Simulation summary

## 2H β-GaSe, C substitutional on Ga, 1 in 16
DFT (LDA) results
remark: doubtful: it includes the strain energy of another functional's geometry
substitution energy E_sub: 4.75 eV

## In4AlAs5(010) slab [Cm, #8], 6.5 Å film
DFT-HSE06 results
VBM depth below vacuum: 5.42 eV

## Be4TiV [F-43m, #216], Zr substitutional on Ti, 12.5% Zr
DFT-PBEsol results
electronic density of states near the Fermi level (within about 0.4 eV): 0.637 states/eV per atom
spin polarisation in the vicinity of the Fermi level: -33.39 %
cell spin magnetic moment: 17.82 μB
maximum site-projected spin moment: 1.369 μB

## Sb2InGaSe4Te2 [Cm, #8]
PBE+D3(BJ) results
avg. distance from Ga to its 6 NNs: 2.837 Å
avg. distance from In to its 6 NNs: 2.843 Å

## CaBe2As2(11-20) slab [P-3m1, #164], 11.4 Å film
optB86b-vdW results
calculated minimum direct band gap: 1.484 eV

## Hg6Si2O7 [C2/m, #12], free-standing 2D crystal, 2 layers
HSEsol results
calculated VBM–CBM gap: 2.63 eV

## W4Mo3(110) slab [I4/mmm, #139], 8.9 Å film
DFT-PBEsol results
work function φ: 4.83 eV

## Ni5Li4Ga(110) slab [P4/m, #83], 13.2 Å film
DFT-PBE results
work function φ: 3.37 eV

## GaBPAs [P3m1, #156], neutral P antisite on the B site, 36-atom cell
DFT-r2SCAN results
electronic density of states near the Fermi level (within about 0.4 eV): 0.080 states/eV per atom

## SnSi4C5 [R3m, #160], neutral Sn vacancy, 40-atom cell, from the pure elements
DFT-PBEsol results
formation enthalpy: 4.36 eV

## WMoS3O [Amm2, #38]
PET-MAD-S 1.6 (machine-learned potential) results
remark: doubtful: the cell and its end members may not have kept one structure
mixing energy relative to WMoO4 and WMoS4 in the Cmmm structure: 106.9 meV/atom

## CoSbS [P2_13, #198]
DFT-PBE results
mean atomic volume: 16.6 Å3/atom
expt.: CoSbS (Pmn21): volume = 17.15 Å³/atom (diffraction)

## Sb4Se3Te3 [C2/m, #12]
PET-OMAD-S+D3(BJ) (machine-learned potential) results
remark: without LO-TO splitting
ω_max(Γ): 184 cm⁻¹

## CdHgSTe(11-20) slab [P3m1, #156], 8.7 Å film
DFT (LDA) results
surface energy per unit area: 0.24 J/m^2

## ScInGaAlO6 [R3, #146]
revPBE results
calculated widest gap in the density of states around EF: 3.231 eV
calculated E_gap (HOMO-LUMO): 3.231 eV

## IrCoNiSi6 [I4mm, #107]
DFT-PBE results
mean atomic volume: 13.9 Å3/atom

## NbNiAl2(100) slab [I-4m2, #119], 3.8 Å film
DFT-r2SCAN results
remark: doubtful: it includes the strain energy of another functional's geometry
surface energy per unit area: 1.83 J/m^2

## MoRu(11-20) slab [P-6m2, #187], 4.2 Å film
DFT-r2SCAN results
work function φ: 4.01 eV

## Sr2Bi2O4BrCl [Amm2, #38]
DFT-PBE results
⟨ε∞⟩: 4.202
long-wavelength refractive index n∞ averaged over polarisation directions: 2.050

## argutite (GeO2), (001) facet, 5.8 Å film
DFT-PBE results
electron affinity χ: 5.90 eV

## Ga2AsSb [R3m, #160], neutral Sb vacancy (site 1 of 2), 32-atom cell, from the pure elements
DFT-PBE results
remark: doubtful: it includes the strain energy of another functional's geometry
formation enthalpy: 1.62 eV

## Li2TaSbO6 [R-3]
PW91 results
remark: doubtful: it includes the strain energy of another functional's geometry
enthalpy of formation: -2.27 eV atom⁻¹

## FeCo4 [Immm, #71]
vdW-DF-cx results
remark: doubtful: it includes the strain energy of another functional's geometry
enthalpy of formation: 0.04 eV atom⁻¹

## Nb3MoCo2 [Fmm2]
DFT-PBE results
electronic density of states near the Fermi level (within about 0.2 eV): 0.939 states/eV per atom